Simulation summary

tetragonal BaFe2C2 (I4/mmm, No. 139), -1.5% (001) biaxial strain by DFT-r2SCAN -> lattice parameter a 3.450 Å, lattice constant c 11.36 Å, D_calc 6.704 g/cm3, average nearest-neighbor distance ⟨dNN⟩ 2.153 Å, d_min(Fe–first shell) 1.892 Å, first-shell Fe bond distance (max.) 1.892 Å
rhombohedral ordered In0.8Al0.2Sb (R3m, No. 160) by DFT-PBEsol -> lattice parameter a 4.559 Å, lattice constant c 55.81 Å, D_calc 5.430 g/cm3, average nearest-neighbor distance ⟨dNN⟩ 2.771 Å
MgBeSn2As4 (I-4) by DFT-r2SCAN -> lattice parameter a 5.809 Å, lattice constant c 11.77 Å, D_calc 4.771 g/cm3, average nearest-neighbor distance ⟨dNN⟩ 2.414 Å
trigonal K3YNb2O8 (P-3m1, No. 164) by DFT-r2SCAN -> lattice parameter a 6.100 Å, lattice constant c 7.605 Å, D_calc 3.523 g/cm3, average nearest-neighbor distance ⟨dNN⟩ 2.045 Å, mean nearest-neighbour distance of K 2.664 Å
rhombohedral Ni3AgAu2In6 (R-3, No. 148) by DFT-r2SCAN -> lattice parameter a 7.233 Å, lattice constant c 15.67 Å, D_calc 9.591 g/cm3, average nearest-neighbor distance ⟨dNN⟩ 2.623 Å, d_min(In–first shell) 2.637 Å, first-shell In bond distance (max.) 2.858 Å
trigonal MgHg5Se4Te2 (P3m1, No. 156), +2% (0001) biaxial strain by DFT-r2SCAN -> lattice parameter a 4.531 Å, lattice constant c 21.44 Å, D_calc 6.964 g/cm3, average nearest-neighbor distance ⟨dNN⟩ 2.718 Å, d_min(Te–first shell) 2.808 Å, first-shell Te bond distance (max.) 2.866 Å
cubic TaNi4Cu (F-43m, No. 216) by DFT-r2SCAN -> lattice parameter a 6.553 Å, D_calc 11.31 g/cm3, average nearest-neighbor distance ⟨dNN⟩ 2.443 Å
CaLaNi2Si4 (Amm2), at 6 GPa by DFT-r2SCAN -> lattice parameter a 3.949 Å, unit-cell parameter b 4.067 Å, lattice constant c 16.46 Å, D_calc 5.134 g/cm3, average nearest-neighbor distance ⟨dNN⟩ 2.475 Å, d_min(Si–first shell) 2.244 Å
trigonal selenium (P3121, No. 152) by HSE06+D3 -> lattice parameter a 4.568 Å, lattice constant c 4.899 Å, D_calc 4.442 g/cm3, average nearest-neighbor distance ⟨dNN⟩ 2.349 Å, d_min(Se–first shell) 2.349 Å, first-shell Se bond distance (max.) 2.349 Å [lab value: a = 4.36, c = 4.95 Å (gray (hexagonal)), density 4.82 g/cm³ (hexagonal-rhombohedral (grey, metallic))]
antifluorite magnesium germanide (Fm-3m, No. 225) by DFT-r2SCAN -> lattice parameter a 6.356 Å, D_calc 3.136 g/cm3, average nearest-neighbor distance ⟨dNN⟩ 2.752 Å, mean interatomic distance between magnesium and its 4 nearest neighbouring atoms 2.752 Å [lab value: a = 6.38 Å (300 K), density 3.09 g/cm³ (298 K)]
B1 hafnium nitride by DFT-r2SCAN -> lattice parameter a 4.525 Å, D_calc 13.80 g/cm3, average nearest-neighbor distance ⟨dNN⟩ 2.263 Å, mean interatomic distance between hafnium and its 6 nearest neighbouring atoms 2.263 Å [lab value: a = 4.527 Å (powder X-ray diffraction), density 14 g/cm³]
trigonal Hf2TiSe3Te3 (P3m1, No. 156), at a pressure of 2 GPa by r2SCAN+D3(BJ) -> lattice parameter a 3.742 Å, lattice constant c 18.84 Å, D_calc 7.449 g/cm3, average nearest-neighbor distance ⟨dNN⟩ 2.706 Å, d_min(Hf–first shell) 2.636 Å, first-shell Hf bond distance (max.) 2.854 Å
triclinic CuAlCOCl4 (P-1, No. 2) by r2SCAN+D3(BJ) -> lattice parameter a 6.702 Å, unit-cell parameter b 6.907 Å, lattice constant c 8.488 Å, D_calc 2.358 g/cm3, average nearest-neighbor distance ⟨dNN⟩ 1.847 Å, d_min(Cu–first shell) 1.801 Å [lab value: a = 6.875, b = 7.009, c = 8.736 Å (single crystal, 298 K, single-crystal X-ray diffraction, on the paper's own axes)]
Hf3ZrCN3 (Pm-3m) by DFT-r2SCAN -> lattice parameter a 4.569 Å, D_calc 11.85 g/cm3, average nearest-neighbor distance ⟨dNN⟩ 2.285 Å
monoclinic CsK2TlCl4 (P2/m, No. 10), +0.8% (001) biaxial strain by DFT-r2SCAN -> lattice parameter a 7.987 Å, unit-cell parameter b 4.609 Å, lattice constant c 7.986 Å, D_calc 3.337 g/cm3, average nearest-neighbor distance ⟨dNN⟩ 3.195 Å, d_min(Tl–first shell) 3.293 Å
BaSr3Ni4Si4 (I4mm), at 4 GPa by DFT-r2SCAN -> lattice parameter a 5.758 Å, lattice constant c 14.60 Å, D_calc 5.128 g/cm3, average nearest-neighbor distance ⟨dNN⟩ 2.581 Å, d_min(Ba–first shell) 3.220 Å, first-shell Ba bond distance (max.) 3.778 Å